Computed values

1. VMnNiIr (Pmmm): r²SCAN Fermi-level density of states g(E_F) in the presence of SOC 0.77 per eV per atom, E_coh with spin-orbit coupling 5.09 eV atom⁻¹
2. Al4Au3La2Sb (P-4m2, no. 115): r²SCAN lanthanum 5d occupation number per atom 2.3, mean energy of the filled lanthanum 5d states measured from the Fermi level -2.35 eV, lanthanum 4f occupation number per atom 0.2, mean energy of the filled lanthanum 4f states measured from the Fermi level -1.88 eV, gold 5d occupation number per atom 9.5, mean energy of the filled gold 5d states measured from the Fermi level -5.50 eV
3. Bi9Sb (Cm, no. 8): r²SCAN+rVV10 formation energy 0.0 eV atom⁻¹
4. CsNiIrBr6 (P312): r²SCAN+U+rVV10 absolute local spin moment on Ni including SOC 1.63 μB, net spin magnetic moment including spin–orbit interaction 2.00 μB per formula unit
5. NaInPO4F (C2/c, no. 15): r²SCAN energy offset between the first and second valence bands 0.01 eV
6. BiAg2GeTe4 (I-42m, no. 121): r²SCAN+rVV10 silver 4d occupation number per atom 9.9, mean energy of the filled silver 4d states measured from the Fermi level -4.37 eV, bismuth 6s occupation number per atom 2.0, mean energy of the filled bismuth 6s states measured from the Fermi level -11.24 eV, bismuth 6p occupation number per atom 2.7, mean energy of the filled bismuth 6p states measured from the Fermi level -3.23 eV
7. Ir4La2Ge3Sb (P-4m2, no. 115): r²SCAN DOS at E_F 0.35 per eV per atom
8. MoW3V4 (Pmmm, no. 47): r²SCAN imaginary part of the interband dielectric function at 0.5 eV 40, imaginary part of the interband dielectric function at 0.75 eV 29, imaginary part of the interband dielectric function at 1 eV 27, imaginary part of the interband dielectric function at 1.25 eV 25, imaginary part of the interband dielectric function at 1.5 eV 26, imaginary part of the interband dielectric function at 2 eV 25
9. GaRhCoV (F-43m, no. 216): r²SCAN volume-normalized absorption cross section of a small nanosphere in water (400–700 nm) 6.8 μm²/μm³, volume-normalized absorption cross section of a small nanosphere in water (700–1350 nm) 3.1 μm²/μm³
10. CoSeO4·5H2O (P-1, no. 2): r²SCAN+U+rVV10 electron effective mass m* along a direction tilted 26° from the reciprocal axis b* 0.71 m_e, electron effective mass along a direction 20° from [100] 0.77 m_e, conduction-band effective mass at 22° from the c axis 0.84 m_e
11. MgWO4 (magnesium tungstate) (P2/c, no. 13): HSE06 calculated direct gap E_g^dir 4.72 eV, bandgap calculated with spin–orbit coupling (SOC) 4.40 eV, calculated direct band gap with SOC 4.71 eV [expt.: band gap 4.95 eV (77 K, excitation threshold of thermally stimulated luminescence), band gap 4.06 eV (wolframite, monoclinic)]
12. Ca2Cs3I7 (I4/mmm, no. 139): r²SCAN+rVV10 basal-plane hole effective mass 2.9 m_e, m_h* along c 5.5 m_e